At the DFT (r2SCAN) level, BaCa2LaIr [P4/mmm, tetragonal] shows a real dielectric function ε1(633 nm) of 1.5 and an imaginary part of the dielectric function at 633 nm of 14.

According to r2SCAN+rVV10 shifted to the HSE06 gap, K2CdBrCl3 [Immm, orthorhombic] has a refractive index extrapolated to infinite wavelength of 1.67, a high-frequency dielectric constant of 2.79, a n(589 nm) of 1.70, a static electronic birefringence of 0.026, a double refraction for 589 nm light of 0.030 and an Abbe value of 34.

As measured, Cs4PbBr6 (R-3c) has an optical gap of 3.9 eV (Pb2+ A-band transition energy). According to hybrid DFT (HSE06), zero-dimensional perovskite tetracesium lead hexabromide [R-3c, rhombohedral] has a calculated VBM–CBM gap of 4.72 eV.

At the DFT (r2SCAN) level, Cr4RuIr3 [I4/mmm] shows a formation energy per atom of -0.14 eV/atom.

According to DFT (r2SCAN), Ti2Ta3Ru [P63/mmc, hexagonal] has a density of states at the Fermi level of 0.41 per eV per atom.

According to DFT (r2SCAN), VNi5Pt6 [Cmmm, orthorhombic] has a Drude plasma frequency of 4.41 eV, an RMS Fermi velocity of 3.46 ×10⁵ m/s, a ρ·λ of 10.3 ×10⁻¹⁶ Ω m², a min. plasma freq. of 4.14 eV, a ħω_p (max) of 4.57 eV and an electrical resistivity times electron mean free path (ρ·λ) for transport along the best axis of 9.62 ×10⁻¹⁶ Ω m².

According to r2SCAN + SOC, YAgSn2S4 [P2/m, monoclinic] has a magnitude of the valence-band spin splitting of 0.00 meV, a valence-band spin-splitting coefficient α of 0.00 eV Å, a spin splitting ΔCB of 0.00 meV and a linear spin-splitting coefficient of the conduction band of 0.00 eV Å.

At the r2SCAN shifted to the HSE06 gap level, LiAuO2 [I4122, tetragonal] shows a no(589 nm) of 2.32 and a nc(589 nm) of 2.68.